Simulation summary

| Crystal | Space group | System | Method | Theoretical band gap [eV] | lab value |
|---|---|---|---|---|---|
| RbTlPdF3Br | Pm | +2% biaxial strain in the (001) plane, other dimensions held | DD-r²SCANH | 4.65 | - |
| Heusler HfNi₂Sn | - | - | HSE06 | 0.00 | band gap 0 eV (Heusler, a metal, no gap) |
| Sc2GaS | C2/m | - | HSE06 | 0.00 | - |
| cubic Mg₃CdTe₄ | P4̄3m | under 4 GPa pressure | M11 | 7.33 | Mg3CdTe4 (alloy, F-43m): band gap 2.8 eV (film) |
| Li2SiSSe2 | Cmc21 | - | rSCAN | 2.75 | - |
| NaGaSe2 | R-3m | - | HSE03 | 1.14 | - |
| monoclinic rubidium carbodiimide | C2/m | - | RS-DDH | 5.54 | - |
| tetragonal Cu₂GaTlS₄ | I4̄2m | - | r2SCAN | 0.00 | - |
| tetragonal Hf₅BN₄ | I4/m | - | r2SCAN | 0.00 | - |
| tetragonal NaLiSe | P4₂/mmc | - | HSE06 | 3.48 | - |
| monoclinic Ca₂LaBiO₆ | C2/m | constrained to the Ca₂LaNbO₆ lattice | HSE06 | 3.38 | - |
| triclinic CuBiW₂O₈ | P1 | - | optB86b-vdW | 1.26 | band gap 1.8 eV (powder, UV-visible absorption) |
| MnRu2Ga | R-3m | - | PBEsol+SOC | 0.00 | - |
| tetragonal niobium arsenide | I4₁md | - | r2SCAN | 0.00 | band gap 0 eV (metallic, no gap) |
| Mg2TiRh4In | P4/mmm | - | rVV10 | 0.00 | - |
| tetragonal SnSi₅ | I4̄m2 | - | evGW@r²SCAN | 0.92 | - |
| monoclinic Be₂Sn₂P₃As | C2 | - | HLE17 | 1.44 | - |
| rhombohedral YGaSe₂ | R3̄m | - | r²SCAN50 | 3.19 | - |
| triclinic SbI₃Br₂Cl₆ | P1̄ | under 4.5 GPa pressure | HSE06+D3(BJ) | 1.96 | - |
| pyrite-type GeN₂ | - | - | HSE06 | 3.68 | - |
| monoclinic Rb₂LiTlI₄ | P2/m | - | r2SCAN | 3.56 | - |
| monoclinic In₄AlSb₃P₂ | Cm | - | HSE06 | 0.69 | - |
| SiO2 | Cc | -0.8% biaxial strain in the (010) plane | PBEsol | 5.64 | unstrained SiO2 (quartz, P3121): band gap 9.0 eV (approximate) |
| delta-gallium selenide | P6₃mc | +2% [11̄00] uniaxial strain | r²SCAN0 | 2.52 | GaSe (P63mc): band gap 2.3 eV (film, 3 layers, 77 K, scanning tunnelling spectroscopy) |